Simulation summary

LDA run on GeMoSi3W [No. 8] (remark: doubtful: it includes the strain energy of another functional's geometry) finished: formation energy per atom = -0.39 eV/atom
PBEsol run on Y2Zn17 [No. 166] finished: formation energy per atom = -0.26 eV/atom; vs observed: formation enthalpy -533 kJ/mol, or -0.291 eV/atom (298 K, Zn vapour pressure)
MACE-MPA-0 (machine-learned potential) run on Al12MoTaWZr [No. 25] finished: formation energy per atom = -0.33 eV/atom
RPBE run on monoclinic hafnium(IV) oxide (remark: doubtful: it includes the strain energy of another functional's geometry) finished: formation energy per atom = -3.27 eV/atom; vs observed: formation enthalpy -1145 kJ/mol (monoclinic)
r2SCAN run on GaN3Sc2 [No. 139] (remark: doubtful: it includes the strain energy of another functional's geometry) finished: formation energy per atom = -1.47 eV/atom
revPBE run on HfO6Sr2Zr [No. 87] finished: formation energy per atom = -3.14 eV/atom
PBE run on 2H-CuGaO2 [P63/mmc] finished: formation energy per atom = -1.32 eV/atom
BLYP run on Sn2SiGeO8 [Pmmm] finished: formation energy per atom = -1.62 eV/atom